Calculated properties

1. AgBiO3 (R-3): DFT-PBE density ρ 7.910 g/cc, mean nearest-neighbour (NN) spacing 2.199 Å, unit-cell edge length a 5.766 Å, unit-cell parameter c 15.96 Å, mean bond length between the Ag site and its 6 nearest neighbours 2.497 Å; vs expt.: density = 8.18 g/cm³ (ilmenite-type, 296 K, from unit cell, neutron powder diffraction), a = 5.641, c = 16.118 Å (neutron powder diffraction)
2. Hf2NiPtSi4 (Pm): SevenNet-l3i5 (machine-learned potential) wavenumber of the lowest-lying optical phonon at the Brillouin zone centre (negative if imaginary) 84.83 cm-1